orthorhombic BiNiO3 [#74]
functional: DFT-r2SCAN
density of states within about 0.2 eV of the Fermi energy: 0.185 states/eV per atom
degree of spin polarisation around EF: 77.94 %
largest atomic spin magnetic moment: 0.991 μ_B
measured: BiNiO3 (P-1): ordered moment 1.76 μB (for Ni, 5 K, neutron powder diffraction)

rhombohedral BeHg2ZnTe4 [#160]
functional: DFT-PBEsol
single-crystal elastic constant C44: 16.36 GPa
ν_VRH: 0.328
longitudinal wave velocity of the polycrystalline aggregate: 3.201 km s⁻¹
transverse wave speed cT in a polycrystalline solid: 1.621 km s⁻¹
Debye temperature from elastic wave velocities: 174.7 K

hexagonal CsNbCl3 [#194], using the CsVCl3 cell parameters
functional: DFT-PBEsol
remark: doubtful: a missing or small moment may come from starting with too little spin, or none
density of states within about 0.2 eV of the Fermi energy: 0.796 states/eV per atom

trigonal ordered Hf0.8Zr0.2Se1.6Te0.4 [#156]
functional: MN15-L
calculated energy gap: 0.0 eV

tetragonal GaAl4N2As3 [#119], 12 GPa
functional: DFT-PBEsol
mean atomic volume: 15 A^3/atom

NaTiHfTe4 [Cm], on the lattice of NaCrHfTe4
functional: DFT (LDA)
magnetic moment per atom: 0.1 μB/atom

SnSi7C8 [R3m], +2% biaxial strain in the (0001) plane, other dimensions held
functional: DFT-PBEsol
hole effective mass (harmonic mean over directions): 0.619 m₀
strain-induced change in total energy: 14.29 meV per atom
mean biaxial stress (tension positive): 10.04 GPa

rhombohedral MgLa2GeO6 [#148], (0001) in-plane biaxial strain of -3%
functional: DFT-PBEsol
remark: doubtful
hole effective mass (harmonic mean over directions): 1.645 m₀

tetragonal Ba2HfO4 [#139]
functional: BLYP
E_f: -3.4 eV atom⁻¹

triclinic CuClI [#2], +1.5% [100] uniaxial strain, lateral dimensions fixed
functional: r2SCAN+D3(BJ)
avg. NN distance rNN: 2.375 Å
shortest Cl nearest-neighbour distance: 2.284 Å
maximum first-shell bond length around chlorine: 2.308 Å

rhombohedral Ba3Cr2O8 [#166], (10-10) in-plane biaxial strain of +1.5%
functional: DFT-HSE06
calculated energy gap: 2.2 eV

rhombohedral Ca3Ni8In [#160], 15 GPa
functional: PET-OMat-S (machine-learned potential)
mean atomic volume: 13 A^3/atom

tetragonal ordered Cd0.5Hg0.5BeSe2 [#121]
functional: DFT-PBEsol
E_f: -0.5 eV atom⁻¹

hexagonal ScZr8 [#191]
functional: DFT-HSE06
density of states within about 0.2 eV of the Fermi energy: 0.436 states/eV per atom

tetragonal KLaSn2O6 [#123], +2.4% [100] uniaxial strain, lateral dimensions fixed
functional: PBEsol+D3(BJ)
calculated min. direct gap: 1.793 eV

ScTi2In3 [Cmmm], on the lattice of ScZr2In3
functional: PBEsol+DMFT
calculated energy gap: 0.0 eV

orthorhombic Sc2NbVO8 [#38]
functional: MGGAC
calculated energy gap: 3.8 eV

rhombohedral BSe [#166], 2 GPa
functional: r2SCAN+D4
mean atomic volume: 15 A^3/atom

NiCuAl2 [Cmme]
functional: DFT-HSE06
E_f: -0.4 eV atom⁻¹

CoRu7 [Fm-3m]
functional: optB86b-vdW
remark: doubtful: it includes the strain energy of another functional's geometry
E_f: 0.1 eV atom⁻¹

SrO2 [C2/c]
functional: DFT-HSE06
calculated energy gap: 5.1 eV

Ni2SnCuIn2 [P-6m2]
functional: DFT-HSE06
density of states within about 0.2 eV of the Fermi energy: 0.393 states/eV per atom

tetragonal BeCN2 [#122]
functional: DFT-HSE06
electron band mass: 0.85 m₀

PbTeWO6 [P3]
functional: DFT-r2SCAN
single-crystal elastic constant C33: 47.23 GPa
single-crystal elastic constant C44: 24.43 GPa
ν_VRH: 0.257
longitudinal wave velocity of the polycrystalline aggregate: 3.444 km s⁻¹
transverse wave speed cT in a polycrystalline solid: 1.970 km s⁻¹
Debye temperature from elastic wave velocities: 263.0 K